Calculated properties

## PuPd2Si2 [I4/mmm]
r2SCAN results
net magnetization: 0.00 μB per atom

## monoclinic PdSiSe3 [C2/m], (1 0 0) facet, slab: large
the study of adsorption in BEEF-vdW (on RPBE's structures) results
standard deviation of the oxygen adsorption energy over the BEEF-vdW ensemble: 0.22 eV
Bayesian error estimate for the CO adsorption energy (BEEF-vdW): 0.18 eV
σ_BEEF-vdW(ΔE_ads(O) − ΔE_ads(CO)): 0.20 eV

## triclinic Ti7MoO40S8 [P1]
r2SCAN results
net magnetization: 0.00 μB per atom

## LuFe4B [P6/mmm], (0001) surface
r2SCAN results
surface formation energy: 2.49 J/m²

## monoclinic Al2Sr3As4 [C2/c]
HSE06 results
calculated smallest direct gap: 1.78 eV

## tetragonal Zn2SiSe4 [I-42m], neutral Zn-site vacancy
r²SCAN+rVV10 results
total magnetic moment difference (cell with one vacancy minus perfect cell): 2 μB

## Zr2TaGe2 [P4/mbm]
r2SCAN results
B0: 156 GPa

## monoclinic BeZnSi2N4 [Pc]
HSE06 with spin-orbit coupling where it matters, over all directions results
conduction-band effective mass: 0.42 mₑ

## BeNi7C32O32 [R3]
HSE06 results
calculated energy band gap: 2.15 eV

## orthorhombic Au3Sr2Ge5 [Ibam], (1 3 0) facet
r2SCAN results
surface formation energy: 0.65 J/m²

## cubic Al2Fe21B6 [Fm-3m], Ne interstitial defect
r2SCAN results
binding energy Eb of one inserted Ne atom: -6.16 eV
excess volume of the cell with one added Ne atom over the pristine cell: 13.5 Å³
change in total magnetization of the cell upon insertion of one Ne atom: 1.18 μB

## Hf2Ti2N3 [C2/m], (31-1) surface
PET-MAD results
ΔE_ads of undissociated H2 (relaxed and computed with an ML potential): -0.21 eV

## Cr3N2 [R-3c]
r2SCAN results
B0: 182 GPa

## tetragonal WLi4O5 [I4]
r2SCAN results
calculated energy band gap: 3.73 eV
experiment: WLi4O5 (P-1): optical gap 4.12 eV (powder, absorption onset in UV-Vis diffuse reflectance)

## Fe7Ni2 [P-3m1], (01-13) surface
r2SCAN results
r2SCAN molecular adsorption energy of CH4: -0.05 eV

## triclinic CaSi2B2O8 [P-1], (1 -1 0) facet
r²SCAN+rVV10 results
VBM depth below vacuum: 6.21 eV

## orthorhombic ScSmO3 [Ibca]
the study of doping limits (r²SCAN, against HSE06's band edges) results
p-type doping limit above the VBM: 0.81 eV
n-type doping limit below the conduction band minimum: 0.012 eV

## tetragonal Be12W [I4/mmm], (1 0 0) facet
r2SCAN results
surface formation energy: 2.47 J/m²

## hexagonal Mo2Hf [P63/mmc]
r2SCAN results
mean atomic volume: 17.9 Å³/atom
experiment: Mo2Hf (Fd-3m): volume 17.97 Å³/atom (diffraction)

## monoclinic IrIn31Te16Se32 [Cm]
HSE06 results
calculated energy band gap: 1.64 eV

## rhombohedral BiAsSe3 [R3m], (11-20) facet
r²SCAN+D4 results
surface formation energy: 0.40 J/m²

## tetragonal AlCo4Fe3 [P4/mmm], (1 0 0) facet
BEEF-vdW, on RPBE's structures results
H adsorption energy (BEEF-vdW): -0.48 eV
S adsorption energy (BEEF-vdW): -2.38 eV
E_ads(H) − E_ads(S) (BEEF-vdW): 1.90 eV

## TmCl2F [Immm]
r²SCAN+rVV10 results
shear modulus μ: 20 GPa
Young modulus: 49 GPa

## cubic GaSr3O [Pm-3m]
r2SCAN results
maximum local magnetic moment: 0.29 μB
saturation magnetisation μ_0M_s: 0.00 T
spin polarization ratio at the Fermi energy (absolute value): 0.00 %
energy gain of the FM state over the most stable alternative spin configuration: -10 meV per magnetic atom